DFT results

formula & symmetry & functional & remark & computed bandgap energy [eV] & experiment \\
\hline
Cu2InGaTe4 & I-42m & HSEsol & - & 0.83 & Cu2InGaTe4 (alloy, I-42d): band gap 1.27 eV (film, optical absorption) \\
Y$_{2}$GeSe & R-3m & hybrid DFT (HSE06) & - & 0.00 & - \\
cristobalite-type boron phosphate & - & hybrid DFT (HSE06) & - & 9.52 & - \\
copper(I) selenide (Cu$_{2}$Se) & Pnnm & r2SCAN+rVV10 & - & 0.00 & Cu2Se (phase not stated): band gap 1.4 eV (300 K, indirect) \\
KNaSnS3 & Pnma & hybrid DFT (HSE06) & - & 2.04 & - \\
Cu$_{4}$Al$_{5}$Si$_{4}$O$_{18}$ & Pm & r2SCAN+U+rVV10 & - & 1.62 & - \\
Cs$_{3}$TaTe$_{4}$ & Pnma & hybrid DFT (HSE06) & - & 2.38 & - \\
strontium orthosilicate (Sr$_{2}$SiO$_{4}$) & Pnma & hybrid DFT (HSE06) & - & 5.22 & - \\
NaLiSc$_{2}$Hf$_{4}$S$_{12}$ & Cm & hybrid DFT (HSE06) & - & 1.83 & - \\
KErSi2O6 & C2/c & hybrid DFT (HSE06) & 4f levels left out & 6.89 & - \\
Cs$_{11}$KMg$_{2}$Ge$_{16}$ & P2$_{1}$ & hybrid DFT (HSE06) & - & 2.05 & - \\
Zr$_{3}$Ir$_{3}$SiP$_{2}$ & Pnma & DFT (r2SCAN) & - & 0.00 & - \\
Mg$_{3}$Pt$_{6}$Ga$_{2}$Pb & I4/mmm & DFT (r2SCAN) & - & 0.00 & - \\
calcium silicon nitride (CaSiN$_{2}$) & I-42d & DD-r2SCANH & - & 6.20 & CaSiN2 (Pbca): optical gap 4.5 eV (at an unstated temperature, by diffuse reflectance) \\
Na$_{3}$La(O$_{2}$)$_{3}$ & P1 & DFT (r2SCAN) & - & 3.61 & - \\
SrHf(AsO$_{4}$)$_{2}$ & C2/m & DFT (r2SCAN) & - & 4.63 & - \\